Calculated properties

| formula | symmetry | case | functional | result | experiment |
|---|---|---|---|---|---|
| L12 MgPt3 | - | compare: mixture | LDA | V_LDA 14.61 Å^3/atom; E_f (LDA) -0.597 eV/atom | formation enthalpy = -178 kJ/mol, or -0.461 eV per atom (at 298 K, by solution calorimetry); MgPt3 (P4/mmm): volume = 14.00 Å³/atom (diffraction) |
| Al1 N4 Sc4 Zr1 | P6_3/mmc, hexagonal | - | r2SCAN+rVV10 | volume 13.3 Å^3/atom | - |
| Cu1 Mg1 Sm1(10-10) surface | P-62m, hexagonal | - | r2SCAN | vacuum work function 3.03 eV | - |
| C8 Ga3 Hg1 Sn1 Ta12 | P3m1, trigonal | - | r2SCAN | net magnetic moment μ 0.00 μB/atom | - |